| formula | symmetry | system | functional | remark | volume per atom [Å^3/atom] | measured |
|---|---|---|---|---|---|---|
| TlMgRhI6 | P312 | - | revPBE0 | - | 41.4 | - |
| ordered CsSr0.5Ca0.5Cl3 | No. 225 | - | r²SCAN | - | 33.9 | - |
| Pt2MgGa | No. 123 | - | HISS+SOC | - | 15.0 | - |
| LuAlBr2Cl4 | P1 | - | PET-OMat-S+D3(BJ) (machine-learned potential) | - | 26.8 | - |
| Al7Sb | No. 187 | - | LDA | - | 17.7 | - |
| Ca6SnO8 | Fm-3m | - | LDA | - | 13.8 | - |
| VRe | No. 221 | - | PET-OMAD-S (machine-learned potential) | - | 13.6 | - |
| Sr2Au2NiO2Se2 | No. 139 | - | r²SCAN | doubtful | 17.9 | - |
| TlCu3O2 | No. 3 | at p = 5 GPa | PBEsol | - | 14.3 | - |
| Ru2Si | No. 189 | - | PET-OMat-S (machine-learned potential) | - | 13.6 | - |
| ZnAgRhH6 | No. 216 | - | optB88-vdW | - | 8.5 | - |
| ordered KAl0.5In0.5Te2 | No. 121 | - | SevenNet-0 (machine-learned potential) | - | 35.3 | - |
| BaAuGa2Al | I-4m2 | - | r²SCAN | - | 22.5 | - |
| Ta3S2 | No. 139 | - | rVV10 | - | 18.1 | Ta3S2 (Aem2): volume 18.05 Å³/atom (diffraction) |
| HfPdGa | No. 187 | - | r2SCAN+SOC | - | 16.9 | HfPdGa (P-62c): volume 16.99 Å³/atom (293 K, diffraction) |
| Ge3S3Se2Te | P3m1 | - | optPBE-vdW | - | 23.3 | - |
| Ag2Al5 | No. 12 | - | HSE06 | - | 16.9 | - |
| Ru2NiAl3 | No. 123 | - | PBEsol | - | 12.8 | - |
| Hf2TiSe6 | C2/m | - | r2SCAN+rVV10 | - | 24.2 | - |
| InGaSe3 | No. 9 | - | PBEsol | - | 26.5 | - |
| CaIr3B | No. 221 | - | r²SCAN | - | 14.6 | - |
| stannite Cu2ZnSiTe4 | I-42m | -2.4% biaxial strain in the (100) plane | r²SCAN | - | 26.0 | - |
| diarsenic triselenide | No. 164 | at p = 4 GPa | LDA | - | 20.7 | As2Se3 (P21/c) at ambient pressure: volume 25.62 Å³/atom (diffraction) |
| ordered Mg0.5Zn0.5O | No. 160 | - | PET-OMat-S (machine-learned potential) | - | 12.3 | - |